{"compound": "GaAl2NP2", "space_group": "P3m1", "method": "PET-MAD-S 1.6+D3(BJ) (machine-learned potential)", "E_f [eV atom⁻¹]": -0.59}
{"compound": "SnSi2O6", "space_group": "C222", "method": "r2SCAN+SOC", "computed bandgap [eV]": 4.01}
{"compound": "LaY2AlO6", "space_group": "Cm", "method": "MACE-MPA-0+D3(BJ) (machine-learned potential)", "E_f [eV atom⁻¹]": -3.45}
{"compound": "GaAl3P3As", "space_group": "Cm", "method": "GGA-PBEsol", "computed minimum vertical band gap [eV]": 1.609}
{"compound": "WMoS3Se", "space_group": "P3m1", "system": "-4.5% (0001) biaxial strain, out-of-plane dimension fixed", "method": "PBE+D3(BJ)", "εs": 13.5}
{"compound": "Ti3CN2", "space_group": "Immm", "method": "GGA-PBEsol", "E_f [eV atom⁻¹]": -1.64}
{"compound": "In3GaTe2Se2", "space_group": "P3m1", "method": "PBE+D3(BJ)", "E_f [eV atom⁻¹]": -0.37}
{"compound": "Sc2Ge2Se5", "space_group": "P-3m1", "method": "rVV10", "C13 [GPa]": 22.01, "C33 [GPa]": 60.58, "C44 [GPa]": 15.01}
{"compound": "gallium(III) antimonide", "method": "r²SCAN", "computed bandgap [eV]": 0.48, "measured": "band gap 0.68 eV (sphalerite, 298 K)"}
{"compound": "CdZnSe2", "space_group": "R3m", "system": "fixed MgZnSe2 cell", "method": "HSE06@PBE", "computed bandgap [eV]": 1.72, "measured": "unstrained CdZnSe2 (alloy, F-43m): band gap 2.1 eV (experimental value quoted from Adachi's 2009 compilation)"}
{"compound": "SrPbTi2O6", "space_group": "P4/mmm", "system": "P4/mmm ordering, 67% unlike pairs", "method": "PET-OMAD-S (machine-learned potential)", "total energy with respect to the Fm-3m-ordered phase [meV atom⁻¹]": 0.460}
{"compound": "NiCuAl", "space_group": "P3m1", "method": "GGA-PBEsol", "cell parameter a [Å]": 2.648, "c [Å]": 5.959, "calculated density [g/cc]": 6.847, "average distance from each atom to its closest neighbor [Å]": 2.459}